At the GFN1-xTB (tight binding) level, ordered AgBr$_{0.2}$I$_{0.8}$ (space group I4/mmm, tetragonal) (+2% biaxial strain parallel to (110)) shows a volume per atom of 28.9 Å3/atom.
At the GW (G₀W₀@r²SCAN) level, NaLiAu$_{2}$F$_{8}$ (space group C2/m, monoclinic) (+1.2% biaxial strain parallel to (001)) shows a theoretical lowest direct bandgap of 6.693 eV.
According to r2SCAN, In$_{3}$AlNSb$_{3}$ (space group Amm2, orthorhombic) has a lowest zone-center optical phonon frequency (negative if imaginary) of 37.54 1/cm.
According to LDA, GeC (space group P-6m2) (-2% biaxial strain in the (0001) plane) has a volume per atom of 11.5 Å3/atom.
According to TM, CuPtAgAl (space group F$\bar{4}$3m, cubic) has a volume per atom of 14.4 Å3/atom.
At the HSE06 level, ZrTaV$_{2}$Ge$_{2}$ (space group P4mm, tetragonal) shows a density of electronic states g(E) within roughly 0.2 eV on either side of the Fermi level of 0.290 states/eV per atom.
Measurements on unstrained SiO2 (P42/mnm) find an optical gap of 8.75 eV (single crystal, 290 K, optical absorption threshold). According to HSE06, orthorhombic tridymite (silicon dioxide) (space group C222$_{1}$, orthorhombic) ((100) plane strained biaxially by +2%, remaining dimensions unchanged) has a theoretical lowest direct bandgap of 7.260 eV, a total energy per atom referenced to zero strain of 4.054 meV/atom and a mean in-plane stress σ$_{∥}$ (positive = tensile) of 2.084 GPa.
At the optB88-vdW level, ordered In$_{2}$Se$_{0.5}$S$_{2.5}$ (space group Cm, monoclinic) (remark: doubtful: it includes the strain energy of another functional's geometry) shows a formation energy referenced to the Cm phases of In$_{2}$S$_{3}$ and In$_{2}$Se$_{3}$ of 3.086 meV/atom.
At the SOGGA11 level, tungsten triselenide (space group Pm$\bar{3}$m, cubic) (+1.6% biaxial strain parallel to (001)) shows a theoretical VBM–CBM gap of 0.00 eV.
At the r²SCAN+D3(BJ) level, In5GaSb6 (space group C222) shows a volume per atom of 33.5 Å3/atom.
According to r2SCAN, Ba$_{3}$MgC$_{4}$N$_{8}$ (space group R$\bar{3}$m, rhombohedral) (remark: doubtful: the cell and its end members may not have kept one structure) has a formation energy referenced to the R$\bar{3}$m phases of MgCN$_{2}$ and BaCN$_{2}$ of 79.37 meV/atom.
According to TASK, Pb$_{2}$ZnSeTe$_{2}$ (space group I$\bar{4}$m2, tetragonal) has a theoretical VBM–CBM gap of 1.65 eV.
Experimentally, Sr2AlNbO6 (Fm-3m) has a = 7.786 Å (experimental cell edge). According to HSE06, strontium aluminum niobate (space group Fm$\bar{3}$m, cubic) has a cell parameter a of 7.772 Å, a density ρ of 5.533 g/cm^3, an average nearest-neighbor distance ⟨d$_{NN}$⟩ of 2.087 Å, a shortest Nb–neighbor distance in the first coordination shell of 1.971 Å and a longest Nb bond length in the first coordination shell of 1.971 Å.
At the r2SCAN level, In$_{2}$Ga$_{3}$P$_{2}$As$_{3}$ (space group Imm2, orthorhombic) shows a volume per atom of 23.9 Å3/atom.
At the HSE06 level, Cs2Li4Br3Cl3 (space group I222) shows a ΔE$_{f}$ of -1.88 eV per atom.
According to LDA, VW$_{2}$CN$_{2}$ (space group C2, monoclinic) (at 15 gigapascals) has a density of electronic states g(E) within roughly 0.2 eV on either side of the Fermi level of 0.333 states/eV per atom.
According to rVV10, Ag$_{2}$TeBr$_{6}$ (space group R$\bar{3}$, rhombohedral) has a volume per atom of 29.6 Å3/atom.
According to revM11, La$_{2}$NbAsO$_{8}$ (space group I$\bar{4}$m2, tetragonal) (-1% biaxial strain parallel to (100)) has a theoretical lowest direct bandgap of 11.84 eV.
According to SevenNet-l3i5 (machine-learned potential), PdNiGe (space group P4/nmm) has a volume per atom of 13.9 Å3/atom.
According to SevenNet-l3i5 (machine-learned potential), HfAu$_{2}$Ga (space group P4/mmm, tetragonal) (remark: doubtful: it relaxed to a cell whose proportions differ from the given one's by over 8%) has a second-order elastic constant C$_{11}$ of 102.7 GPa, a second-order elastic constant C$_{12}$ of 90.09 GPa, a second-order elastic constant C$_{13}$ of 71.10 GPa, a second-order elastic constant C$_{33}$ of 89.79 GPa and a second-order elastic constant C$_{44}$ of -17.52 GPa.
At the r2SCAN level, LaInTe$_{2}$ (space group R3m, rhombohedral) shows a volume per atom of 38.2 Å3/atom.
According to PET-OMAD-S (machine-learned potential), Cd$_{2}$Sn$_{2}$As$_{3}$Sb (space group C2, monoclinic) has a volume per atom of 29.4 Å3/atom.
According to HSE06, TiNb$_{5}$In$_{2}$ (space group I4/mmm, tetragonal) (remark: without LO-TO splitting) has a highest-frequency Γ mode without LO–TO splitting of 255 1/cm.
According to PBEsol, Rh$_{3}$Al$_{5}$ (space group Cmm2, orthorhombic) (remark: without LO-TO splitting) has a highest-frequency Γ mode without LO–TO splitting of 413 1/cm.
According to HSE12, Sr$_{2}$CuS$_{3}$ (space group Immm, orthorhombic) (in the unit cell of Ba$_{2}$CuS$_{3}$) has a theoretical VBM–CBM gap of 0.00 eV.
According to r2SCAN, ScTiCu$_{4}$GaAl (space group P4/mmm, tetragonal) has a theoretical VBM–CBM gap of 0.00 eV.
At the r²SCAN+SOC level, Cu$_{2}$IrZn (space group P4/mmm, tetragonal) shows a ΔE$_{f}$ of -0.10 eV per atom.
At the rVV10 level, SnMoS$_{4}$ (space group Cm, monoclinic) (+1.5% biaxial strain parallel to (100)) shows a longest Mo bond length in the first coordination shell of 2.523 Å and a (100) out-of-plane strain of -0.887 %.
According to BEEF-vdW, YNiSiN (space group P4/nmm) (on the lattice of LaNiSiN) has a density of electronic states g(E) within roughly 0.2 eV on either side of the Fermi level of 0.449 states/eV per atom.
At the r2SCAN level, FeRh3Ga2 (space group P4/mmm) shows a volume per atom of 13.5 Å3/atom.
At the SevenNet-0 (machine-learned potential) level, ZrPb$_{2}$CGe$_{2}$ (space group I$\bar{4}$m2, tetragonal) (remark: doubtful: it relaxed to a cell whose proportions differ from the given one's by over 8%; without LO-TO splitting) shows a highest-frequency Γ mode without LO–TO splitting of 439 1/cm.
Experimentally, AuSn (P63/mmc) has a band gap of 0 eV (B8_1, a metal, no gap). At the AM05 level, δ-AuSn (space group P63/mmc) shows a theoretical VBM–CBM gap of 0.00 eV.